Calculated properties

Zr3SiO8 in P-43m, +1.2% uniaxial strain along [110] / PET-OMat-S+D3(BJ) (machine-learned potential) / mean atomic volume 10.7 A^3/atom
Y3In2Al2GaN8 in Cm, +1.2% uniaxial strain along [100] / PBEsol / mean atomic volume 12.0 A^3/atom
Au1 Pd1 Sn2 in P-3m1, +1% uniaxial strain along [0001] / CHGNet 0.3.0 (machine-learned potential) / mean atomic volume 22.1 A^3/atom
Ag3 Cu3 Sn2 in Pmm2 / AM05 / mean atomic volume 16.4 A^3/atom
Ge3 O4 Se2 in C2 / MACE-MPA-0 (machine-learned potential) / mean atomic volume 20.6 A^3/atom
Fe in Im-3m, -1.6% biaxial strain in the (001) plane / EAM (force field) / mean atomic volume 11.5 A^3/atom; vs observed: unstrained Fe (Im-3m): volume 11.84 Å³/atom (diffraction)
Au3 Rb1 Se2 in P-3m1 / PBE / mean atomic volume 32.1 A^3/atom; vs observed: volume 28.17 Å³/atom (diffraction)
Hf1 N1 Ti1 in Cmmm, -1% biaxial strain in the (100) plane / PBEsol / mean atomic volume 13.4 A^3/atom
Mg2Cd4Se3Te3 in P3m1 / LDA / mean atomic volume 29.4 A^3/atom
ZrMoS5 in I4mm / PBE / mean atomic volume 35.8 A^3/atom
F6 K1 Na2 Sc1 in Fm-3m / PBEsol / mean atomic volume 17.4 A^3/atom
Si1 Sn1 in I212121 / GFN1-xTB (tight binding) (remark: doubtful: it relaxed to a cell whose proportions differ from the given one's by over 8%) / mean atomic volume 25.3 A^3/atom
C6 Sn1 in P6/mmm / PBE / mean atomic volume 17.2 A^3/atom
Hf1 N3 Nb2 in P-3m1 / PBE / mean atomic volume 11.1 A^3/atom
Ag1 Bi1 Cl1 P1 in Pm, at 1.5 GPa / LDA (remark: doubtful) / mean atomic volume 21.2 A^3/atom
AuAg9In2 in Cmmm, +0.8% uniaxial strain along [100] / r²SCAN / mean atomic volume 18.1 A^3/atom
LiScS2 in P-6m2 / PBEsol (remark: doubtful) / mean atomic volume 20.4 A^3/atom
rock-salt carborundum / non-SCC DFTB (tight binding) / mean atomic volume 11.4 A^3/atom; vs observed: SiC (R3m): volume 10.35 Å³/atom (diffraction)
Mo2 P4 Ta1 W1 in Pmm2 / r²SCAN / mean atomic volume 14.8 A^3/atom
Al3 Cu2 Ir1 in Fmm2 / PBE / mean atomic volume 14.3 A^3/atom
B1 In1 P2 in P-6m2 / rVV10 / mean atomic volume 24.1 A^3/atom
hafnium zirconate in P-4m2, +0.75% biaxial strain in the (001) plane / PBEsol / mean atomic volume 11.1 A^3/atom
Ge4 N8 Si1 Sn1 in Pm, -0.8% uniaxial strain along [100] / PBEsol / mean atomic volume 12.6 A^3/atom
Au1 Ge1 Sc1 in P63mc, +2% biaxial strain in the (11-20) plane / PBEsol / mean atomic volume 18.6 A^3/atom; vs observed: unstrained Au1 Ge1 Sc1 (P63mc): volume 18.34 Å³/atom (diffraction)
ZrTiSi2 in Pmc21, +1.2% biaxial strain in the (001) plane / SevenNet-l3i5 (machine-learned potential) / mean atomic volume 16.8 A^3/atom
Al1 In1 S3 in R3c, -1% biaxial strain in the (0001) plane / PBEsol / mean atomic volume 19.0 A^3/atom
Hf2 O8 Sn1 Zr1 in Amm2 / PBE / mean atomic volume 11.5 A^3/atom
Ba1 Bi1 Br1 S2 in I4mm / PBE+D3(BJ) / mean atomic volume 32.0 A^3/atom
Ba1 O3 W1 in Pm-3m / PBEsol / mean atomic volume 13.0 A^3/atom
Ge1 Hf1 Nb1 Si1 in Pmmm, at 10 GPa / PBEsol / mean atomic volume 15.8 A^3/atom
Bi3 In4 P1 in Amm2, +1% uniaxial strain along [010] / LDA / mean atomic volume 26.3 A^3/atom
HfZr in Pm-3m / SevenNet-l3i5 (machine-learned potential) / mean atomic volume 22.6 A^3/atom